First-principles data

Within DFT-PBEsol, niobium monoarsenide (NbAs) [Fm-3m, No. 225] is found to have an enthalpy of formation of -0.3 eV/atom.

SnSiO4 [Cmmm, No. 65] was studied in MACE-MPA-0 (machine-learned potential) (remark: without LO-TO splitting), where its top zone-centre optical mode equals 816 1/cm.

Within Stillinger-Weber (force field), HgCd2SeTe2 [I-4m2, No. 119] is found to have a cell volume per atom of 32 Å³ per atom.

Ni2Cu3Al3 [P4mm] was studied in BLYP, where its electronic density of states near the Fermi level (within about 0.2 eV) equals 0.391 states/eV per atom.

Within CHGNet 0.3.0 (machine-learned potential), Re2VAl [F-43m, No. 216] (uniaxial strain ∥ [001]: -1.5%) is found to have a cell volume per atom of 14 Å³ per atom.

Within SevenNet-l3i5 (machine-learned potential), PdPt2Fe6Mn [P4mm, No. 99] (uniaxial strain ∥ [001]: +0.5%) (remark: doubtful: it relaxed to a cell whose proportions differ from the given one's by over 8%) is found to have a cell volume per atom of 13 Å³ per atom.

Within r2SCANh, PbTiO3 [Pm-3m] (on the lattice of PbSnO3) is found to have a calculated direct band gap of 2.717 eV.

Ag5LaBa2S6 [C2/m, No. 12] (+2.4% biaxial strain in (001), no Poisson relaxation) was studied in DFT-PBEsol, where its calculated direct band gap equals 1.472 eV.

ZrO2 [P42/nmc] (+2.4% uniaxial strain along [110]) was studied in GW (G0W0 from PBE), where its calculated energy band gap equals 5.3 eV. When unstrained ZrO2 (tetragonal, P42/nmc) is measured, the band gap is 5.8 eV.

Within DFT (LDA), YB5C [P4mm, No. 99] (remark: doubtful: it includes the strain energy of another functional's geometry) is found to have an enthalpy of formation of -0.2 eV/atom.

Within SevenNet-l3i5 (machine-learned potential), Nb8C5 [R-3m, No. 166] is found to have a G_VRH of 85.56 GPa, a Young's modulus (Voigt–Reuss–Hill average) of 222.8 GPa, a c11 of 303.7 GPa, a c12 of 112.0 GPa, a c13 of 135.1 GPa and a c33 of 319.4 GPa.

Within DFT-PBE, Ni3IrSi4 [Pm, No. 6] (ε_biax = -1% in the (100) plane) is found to have a cell volume per atom of 13 Å³ per atom.

TaNbC2 [P-6m2] (+4.5% shear strain between [11-20] and [1-100]) was studied in rev-vdW-DF2, where its electronic density of states near the Fermi level (within about 0.2 eV) equals 0.809 states/eV per atom and its average electron speed at the Fermi level equals 3.435 10⁵ m/s.

Within DFT-PBEsol, ZnMgRb2F6 [P4/mmm, No. 123] (ε_biax = +0.75% in the (001) plane) is found to have a lattice parameter a of 4.113 Å, a c lattice constant of 8.118 Å, a density of 4.530 g cm⁻³, a mean nearest-neighbour distance of 2.207 Å, a minimum first-shell distance around Rb of 2.885 Å and a maximum first-shell Rb–neighbour separation r_max of 2.908 Å.

rock-salt sodium bromide (ε_biax = +0.75% in the (111) plane) was studied in DFT-PBE, where its static relative permittivity equals 7. Experiment gives unstrained NaBr (Fm-3m) a static permittivity of 5.99 (bulk).

Within r2SCAN+D3(BJ), matlockite-type bismuthyl bromide (+1.5% strain along [100], no Poisson relaxation) (remark: doubtful) is found to have a hole eff. mass (directional harmonic avg.) of 1.079 m_0.

Within DFT-PBE, AsNbO4 [Pnna, No. 52] is found to have an effective mass of electrons of 1.08 m_0.

Zn3Sc2Sb4 [P-43m, No. 215] (under an applied pressure of 1 GPa) was studied in SevenNet-l3i5 (machine-learned potential), where its cell volume per atom equals 29 Å³ per atom.

Within rigid-ion Morse (force field), silicon(IV) oxide (SiO2) [C2/c, No. 15] (remark: doubtful: it relaxed to a cell whose proportions differ from the given one's by over 8%) is found to have a cell volume per atom of 13 Å³ per atom. Measurements on it find a volume of 17.22 Å³/atom (diffraction).

Within GW (G0W0 from PBE), gallium monoarsenide (GaAs) is found to have a calculated direct band gap of 0.978 eV. As measured, it has a band gap of 1.42 eV (zincblende, 297 K, earlier measurement quoted from literature).

Within DFT-PBEsol, yttrium oxytungstate (Y2WO6) [Ccce, No. 68] is found to have an enthalpy of formation of -3.1 eV/atom. Measurements on Y2WO6 (P2/c) find a formation enthalpy of -2929 kJ/mol.

SnTiS2Se2 [P2/m, No. 10] (ε_biax = -2% in the (100) plane) was studied in optB88-vdW, where its cell volume per atom equals 23 Å³ per atom.

Within DFT-PBEsol, TaWCSi [C2/m] is found to have a calculated energy band gap of 0.0 eV.

Within DFT-r2SCAN, TiCoZn2 [Fm-3m] is found to have an electronic density of states near the Fermi level (within about 0.2 eV) of 0.540 states/eV per atom and an average electron speed at the Fermi level of 3.648 10⁵ m/s.